Simulation summary

compound  space group  system  functional  mean atomic volume [Å3/atom]  experimental value
ordered ZnS₀.₆Te₀.₄  C2, No. 5  -  HSE06  23.2  -
TiCu2Ga  Fm-3m  -  LDA  12.6  -
delafossite ScCuO₂  R3̄m, No. 166  -2.4% uniaxial strain parallel to [0001]  rigid-ion Morse (force field)  12.6  unstrained ScCuO2 (R-3m): volume 12.75 Å³/atom (diffraction)
CaRhSiN  P4/nmm, No. 129  -  PBEsol  15.4  -
HfMoSi  Ima2, No. 46  -  PET-OMat-S (machine-learned potential)  16.5  -
Ca₃STe₂  I4/mmm, No. 139  -  HSE06  29.5  -
Sb₂AsBi₉  P1, No. 1  -  r²SCAN+rVV10  33.8  -
Al₂B₃N₅  R3m, No. 160  P = 20 GPa  PET-OMat-S (machine-learned potential)  7.3  -
Sr3CaF8  I4/mmm  -  HSE12s  15.4  -
NiAs-type ScTe  P6₃/mmc, No. 194  -  LDA  24.0  -
SiC  P6̄m2, No. 187  -0.5% uniaxial strain parallel to [112̄0]  r²SCAN+rVV10  14.0  unstrained SiC (R3m): volume 10.33 Å³/atom (diffraction)
ordered Sn₀.₅Ge₃.₅C  I4̄m2, No. 119  +1% equibiaxial strain in (100)  GFN1-xTB (tight binding)  20.1  -
NiAs-type TiSe  -  +2% equibiaxial strain in (112̄0)  r²SCAN+rVV10  17.4  unstrained TiSe (P63/mmc): volume 17.06 Å³/atom (diffraction)
TaNb3C2P2  P3m1  -  PBEsol  13.3  -
BeGaB  F4̄3m, No. 216  -  PBEsol  10.2  -
In₄AlAs₄Sb  R3m, No. 160  -  vdW-DF3-opt1  28.6  -